Calculated properties

[r²SCAN] NaRhF6 (R-3), -1.6% biaxial strain in the (0001) plane: volume = 13.8 Å³ per atom
[GFN1-xTB (tight binding)] Ga2Al5As5Sb2 (R3m): volume = 23.6 Å³ per atom
[r²SCAN+D3(BJ)-ATM] CB4Cl6O (R3m), at 4.5 GPa: volume = 17.4 Å³ per atom [measured: CB4Cl6O (R3m) at ambient pressure: volume = 22.69 Å³/atom (292 K, diffraction)]
[PET-MAD-S 1.6 (machine-learned potential)] MgSnZn2Te4 (C2/m): volume = 26.2 Å³ per atom
[SevenNet-0 (machine-learned potential)] Zn2SeTe (R3m), +2% biaxial strain in the (0001) plane: volume = 27.2 Å³ per atom
[PET-MAD-S 1.6 (machine-learned potential)] NaLiLaYTe4 (P2/m): volume = 31.5 Å³ per atom
[HISS+SOC] InGaTe (P3m1), +1% uniaxial strain along [0001]: volume = 28.1 Å³ per atom
[PET-OMAD-S (machine-learned potential)] InAl2P3 (Imm2), at 3 GPa: volume = 21.2 Å³ per atom
[r²SCAN] Ta2HfSi6 (C222): volume = 14.9 Å³ per atom
[PBEsol] Sc2PSe (C2/m): volume = 18.8 Å³ per atom
[r²SCAN+D3(BJ)] Mo2VC2 (R-3m): volume = 10.9 Å³ per atom
[optB88-vdW] Ca4Au4Bi3As (Imm2): volume = 26.0 Å³ per atom
[PET-OMat-S+D3(BJ) (machine-learned potential)] Ga5AlAs6 (P31m): volume = 22.9 Å³ per atom
[r²SCAN+rVV10] ordered KCaI2.5Br0.5 (P1): volume = 42.3 Å³ per atom
[r²SCAN+rVV10] Pb5SnS5Te (P3m1), -2% biaxial strain in the (11-20) plane: volume = 27.5 Å³ per atom
[LAK] L12 CrPt3 (Pm-3m), +0.75% biaxial strain in the (001) plane: volume = 15.5 Å³ per atom [measured: unstrained CrPt3 (Pm-3m): volume = 14.52 Å³/atom (diffraction)]